Simulation summary

With GGA-PBE, we obtain for GeBiSbS₄ (#119) a volume of 24 Å³ per atom. With GGA-PBEsol, we obtain for InGa₃N₂AsP (#8) a volume of 17 Å³ per atom. Calculations on hcp iron (#194) (+1% biaxial strain in the (0001) plane) with PET-MAD-S 1.6 (machine-learned potential) yield a volume of 10 Å³ per atom. In the lab, unstrained Fe (Im-3m) shows a volume of 11.70 Å³/atom (8 K, diffraction). With GFN1-xTB (tight binding), we obtain for WTiSSe3 (P3m1) (+1% biaxial strain in the (0001) plane) a volume of 18 Å³ per atom.